DFT results

Compound	Space group	Case	Theory	Remark	Result	observed
AlB2-type B₂Ta	P6/mmm, no. 191	-3% axial strain in the [112̄0] direction	PET-MAD-S 1.6 (machine-learned potential)	-	lowest zone-centre optic mode frequency (negative when imaginary) 405.3 cm^-1	-
monoclinic BiIn₂S₂Sb	Cm, no. 8	-	LDA	doubtful: it includes the strain energy of another functional's geometry	enthalpy of mixing ΔH_mix from the C2/m end members InSbS and InBiS 0.060 meV atom⁻¹	-
monoclinic Cs₃Cu₂P₂Rb	Pm, no. 6	-	r²SCAN	-	heat of formation -0.40 eV per atom	-
cubic Mg₆O₈Ti	Fm3̄m, no. 225	+0.75% axial strain in the [001] direction	rigid-ion Morse (force field)	-	V/N 10.4 Å3/atom	-
Sr2RuH6	Fm-3m	+3% biaxial strain in the (001) plane, other dimensions held	mBEEF	-	total energy per atom referenced to zero strain 7.754 meV atom⁻¹; direction-averaged in-plane stress σip (positive for tension) 3.442 GPa	-
orthorhombic HgMgTe₂	Pmn2₁, no. 31	at 4 GPa	PET-MAD-S 1.6 (machine-learned potential)	-	lowest zone-centre optic mode frequency (negative when imaginary) 13.88 cm^-1	-
tetragonal GeLaPRu₂	I4mm, no. 107	-	LDA	-	heat of formation -0.91 eV per atom	-
Zr3S2Se4	R3	+2% uniaxial strain along [0001], other dimensions held	r2SCAN+D3(BJ)	-	total energy per atom referenced to zero strain 1.018 meV atom⁻¹; axial stress under uniaxial loading (tensile positive) 0.627 GPa	-
tetragonal Si₂Sn	I4̄m2, no. 119	-	HSE06	-	calculated minimum vertical band gap 0.852 eV	-
hexagonal CuGaLu	P6₃/mmc, no. 194	-	PBEsol	without LO-TO splitting	highest phonon wavenumber at q = 0 (without LO–TO splitting) 229 cm^-1	-
tetragonal PbTaTi₂	P4/mmm, no. 123	-	TM	-	density of states within about 0.2 eV of the Fermi energy 0.673 states/eV per atom; Fermi velocity averaged over the Fermi surface 3.673 10⁵ m/s	-
orthorhombic AsBi₂GaIn₂	Imm2, no. 44	in the In₂GaAsSb₂ lattice	TASK	-	density of states within about 0.2 eV of the Fermi energy 0.018 states/eV per atom	-
trigonal HfI₆Ru	P3̄1m, no. 162	+1.5% isotropic strain within the (0001) plane	HISS	-	calculated minimum vertical band gap 3.310 eV	-
rhombohedral As₄Ga₄PSb	R3m, no. 160	at 2 GPa	PBEsol	-	V/N 23.2 Å3/atom	-
tetragonal GaSi₂Y	P4/mmm, no. 123	-	HSE06	-	lowest zone-centre optic mode frequency (negative when imaginary) -118.0 cm^-1	-
tetragonal Bi₂Mg₂Sr	I4/mmm, no. 139	-	QSGW	-	calculated band gap 0.43 eV	-
trigonal Pb₂SSnTe₂	P3m1, no. 156	-	HSE06	-	calculated minimum vertical band gap 0.821 eV	-
orthorhombic InSb₂Sn	Cmmm, no. 65	in the AuSnSb₂ lattice	HISS	-	density of states within about 0.2 eV of the Fermi energy 0.418 states/eV per atom	-
monoclinic Cd₃Ga₂InS₃Sb₃	Cm, no. 8	-	r2SCAN+D3(BJ)	doubtful: it includes the strain energy of another functional's geometry	heat of formation -0.49 eV per atom	-
rhombohedral Al₄As₄InN	R3m, no. 160	-	B1WC	-	calculated minimum vertical band gap 0.563 eV	-
tetragonal Hf₂Si	I4/mcm, no. 140	-	HSE06	without LO-TO splitting	highest phonon wavenumber at q = 0 (without LO–TO splitting) 348 cm^-1	-
orthorhombic O₆V₂Zn	Amm2, no. 38	-	LDA	-	V/N 14.3 Å3/atom	O6V2Zn (C2): volume = 11.07 Å³/atom (diffraction)
orthorhombic KNbO₃	Amm2, no. 38	-	optB88-vdW	-	V/N 13.3 Å3/atom	volume = 12.94 Å³/atom (diffraction)
orthorhombic Cr₃CuIr₂Zr₆	Cmmm, no. 65	-	r2SCAN+rVV10	-	magnetization M 0.33 μB per atom	-
tetragonal CaSe₄W	I4₁/a, no. 88	-	TASK	-	conduction-band effective mass 0.90 m0	-
rhombohedral AgO₂Pd	R3̄m, no. 166	-	r²SCAN	-	density of states within about 0.2 eV of the Fermi energy 0.709 states/eV per atom; Fermi velocity averaged over the Fermi surface 2.526 10⁵ m/s; direction-averaged ωp 3.728 eV; in-plane Drude plasma frequency 4.009 eV; unscreened plasma frequency along c 3.089 eV; directionally averaged resistivity–mean free path product 11.99 10⁻¹⁶ Ω m²	-
WRu2Co	P4/mmm	-	r²SCAN	-	phonon-induced electrical resistivity parallel to the basal plane at room temperature 11.99 micro-ohm cm; e-ph resistivity at room temperature (I ∥ c) 15.08 micro-ohm cm; electron-phonon coupling parameter 0.398; electron mean free path at room temperature 7.340 nm	-
YCoAl2	Cmcm	-	PBEsol	-	lowest zone-centre optic mode frequency (negative when imaginary) 119.7 cm^-1	-
Ag2ZnPbS4	I-4	-	SevenNet-0 (machine-learned potential)	-	V/N 24.4 Å3/atom	-
hexagonal BaLiSb	P6₃/mmc, no. 194	-	PET-OMat-S (machine-learned potential)	without LO-TO splitting	highest phonon wavenumber at q = 0 (without LO–TO splitting) 315 cm^-1	-
SnTeS4	P2/m	-	HSE06+D3(BJ)	-	heat of formation -0.26 eV per atom	-
rhombohedral F₆NiZr	R3̄m, no. 166	in the PdZrF₆ lattice	SevenNet-0 (machine-learned potential)	doubtful: it relaxed to a cell whose proportions differ from the given one's by over 8%; without LO-TO splitting	highest phonon wavenumber at q = 0 (without LO–TO splitting) 651 cm^-1	-